Simulation summary

Calculations on Ru2CoTa3 (Cmmm, orthorhombic) with DFT-r2SCAN yield a volume of 15.3 Å³/atom.
Calculations on Ga3Zr7Hf3Sb3 (P-62m, hexagonal) with DFT-r2SCAN yield a volume of 21.1 Å³/atom.
With DFT-r2SCAN, we obtain for Mn2CuSnGe (Pmma) a volume of 16.1 Å³/atom.
Calculations on Zn5Au4Mn (P4/mmm, tetragonal) with DFT-r2SCAN yield a volume of 15.4 Å³/atom.
Calculations on Rh3MgO6 (P2/m, monoclinic) with DFT-r2SCAN yield a volume of 10.9 Å³/atom.
Calculations on Ag4TeF10 (I4/m, tetragonal) with DFT-r2SCAN yield a volume of 13.7 Å³/atom.
Calculations on RhCuNa2O4 (P2/m, monoclinic) with DFT-r2SCAN yield a volume of 10.4 Å³/atom.
Calculations on Rh2CoSc4 (R-3m, rhombohedral) with DFT-r2SCAN yield a volume of 18.3 Å³/atom.
Calculations on RuNa5O5 (C2/m, monoclinic) with DFT-r2SCAN yield a volume of 12.5 Å³/atom.
Calculations on GaCuPt4 (C2/m, monoclinic) with DFT-r2SCAN yield a volume of 14.4 Å³/atom.
With DFT-r2SCAN, we obtain for FeMnSrC2 (I-4m2, tetragonal) a volume of 13.5 Å³/atom.
With DFT-r2SCAN, we obtain for Ba4Mg3Au2 (C2/m) a volume of 36.1 Å³/atom.
With DFT-r2SCAN, we obtain for Ni5FeV2 (Pbam, orthorhombic) a volume of 11.1 Å³/atom.
When Ce2S3 (Pnma) is measured, the volume is 24.27 Å³/atom (diffraction). Calculations on α-dicerium trisulfide with DFT-r2SCAN yield a volume of 24.3 Å³/atom.
With DFT-r2SCAN, we obtain for BaNiIn (C2/m) a volume of 28.0 Å³/atom.
Calculations on RhZn4Ga (C2/c) with DFT-r2SCAN yield a volume of 14.3 Å³/atom.